First-principles data

Compound; Symmetry; Method; Result; measured
hexagonal GeSb4Te7; P-3m1; r²SCAN+rVV10; first-step O₂ uptake by mass 0.7 %; -
cubic SrPb₃S₄; Pm3̄m; r²SCAN+rVV10; magnetization M 0.0 μ_B/atom; -
orthorhombic GdCo₂NiB₂; Cmmm; r²SCAN; ΔEf -0.4 eV/atom; -
BaUS3; Pnma; GGA-PBE; average volume per atom 28 Å³/atom; volume 27.70 Å³/atom (100 K, diffraction)